First-principles data

DFT-r2SCAN gives BaGa2AlGe (Imm2) a V/N of 22.7 Å^3/atom. DFT-r2SCAN gives RhSr (Cmcm) a V/N of 27.6 Å^3/atom. DFT-r2SCAN gives F11YbZr2 (Ibam) a V/N of 14.3 Å^3/atom. r²SCAN+rVV10 predicts that Ca2RhP (R3m) has a V/N of 26.4 Å^3/atom. DFT-r2SCAN predicts that Ag5GdRa2S6 (C2/m) has a V/N of 24.1 Å^3/atom. DFT-r2SCAN predicts that Ir2LaO2P2Y (P4mm) has a V/N of 16.5 Å^3/atom. DFT-r2SCAN predicts that Cu8Ge (I4/mmm) has a V/N of 11.8 Å^3/atom. DFT-r2SCAN gives Ca3Ge2In4 (P-62m) a V/N of 25.3 Å^3/atom. r²SCAN+U+rVV10 predicts that Br9Cr2Cs3Tl (P-3m1) has a V/N of 33.0 Å^3/atom. DFT-r2SCAN predicts that ScSn2 (Cmmm) has a V/N of 23.8 Å^3/atom. DFT-r2SCAN gives Ir9Mn2Ni (P4/mmm) a V/N of 13.8 Å^3/atom. DFT-r2SCAN gives Cs2HfO12W3 (C2) a V/N of 15.9 Å^3/atom. DFT-r2SCAN gives calcium thiosilicate (P21) a V/N of 22.4 Å^3/atom. r²SCAN+U+rVV10 predicts that Cl4MnNa2 (Cmmm) has a V/N of 23.6 Å^3/atom. When Cl4MnNa2 (Pbam) is measured, the volume is 22.66 Å³/atom (diffraction). DFT-r2SCAN predicts that BMgPt3 (R-3m) has a V/N of 14.6 Å^3/atom. r²SCAN+rVV10 gives β-dipotassium ditelluride (P63/mmc) a V/N of 40.6 Å^3/atom. When it is measured, the volume is 42.70 Å³/atom (diffraction). r²SCAN+rVV10 predicts that LiRbSe3U (P21/m) has a V/N of 29.6 Å^3/atom. DFT-r2SCAN gives Cr2MnNRu (Amm2) a V/N of 11.8 Å^3/atom. r²SCAN+U gives Al7Bi4FeO18 (P2) a V/N of 12.2 Å^3/atom. r²SCAN+U predicts that Ca2Co3O8 (P63mc) has a V/N of 11.6 Å^3/atom. DFT-r2SCAN predicts that Ca2Rh4Sb3Sn (P-4m2) has a V/N of 21.1 Å^3/atom. r²SCAN+U gives Ca2CeNbO6 (Pc) a V/N of 13.5 Å^3/atom. DFT-r2SCAN gives Al7Au4Sc3 (C2/m) a V/N of 17.7 Å^3/atom. r²SCAN+rVV10 gives CsThSe2F (P21/m) a V/N of 33.2 Å^3/atom.